Calculated properties

Crystal & Symmetry & Case & Functional & Volume [Å³/atom] & experiment \\
\hline
In$_{3}$GaTe$_{2}$S$_{2}$ & No. 22 & - & r²SCAN & 29.1 & - \\
TaPt$_{4}$Se$_{10}$ & No. 12 & - & r²SCAN+rVV10 & 22.3 & - \\
K4ThO4 & C2/m & - & r²SCAN & 20.9 & - \\
Pt & No. 166 & (0001)-plane biaxial strain: +2% & r²SCAN & 15.6 & unstrained Pt (Fm-3m): volume 15.08 Å³/atom (diffraction) \\
ScHf$_{5}$ & No. 8 & at 1 GPa & MACE-MPA-0 (machine-learned potential) & 22.3 & - \\
BiSb$_{3}$P$_{4}$Te$_{4}$ & No. 1 & - & rVV10 & 32.3 & - \\
Sr$_{2}$FeWSe$_{6}$ & No. 225 & - & r²SCAN & 25.0 & - \\
Hf$_{2}$CrZn & No. 123 & - & MACE-MPA-0 (machine-learned potential) & 17.6 & - \\
In$_{3}$PBi$_{2}$ & No. 123 & - & r²SCAN & 26.2 & - \\
CH4N2S & P21/c & - & HSE06+D3 & 11.9 & volume 11.88 Å³/atom (diffraction) \\
Cs$_{2}$NiTeO$_{6}$ & No. 164 & at 16 GPa & r²SCAN & 14.3 & - \\
Ca6SnSiO2 & P4/mmm & - & GGA-PBEsol & 21.1 & - \\
urea (CH$_{4}$N$_{2}$O) & No. 113 & at 4 GPa & r²SCAN+rVV10 & 7.5 & CH4N2O (P-421m) at ambient pressure: volume 9.11 Å³/atom (293 K, diffraction) \\
Ru2RhNi2Al5 & R-3m & - & GGA-PBEsol & 12.6 & - \\
H$_{8}$NC$_{3}$Cl & No. 14 & +2.4% strain applied along the [010] axis & r²SCAN+D3(BJ)-ATM & 9.3 & unstrained H8NC3Cl (P21/c): volume 9.43 Å³/atom (293 K, diffraction) \\
In3AlN2P2 & Pmm2 & - & GGA-PBEsol & 18.5 & - \\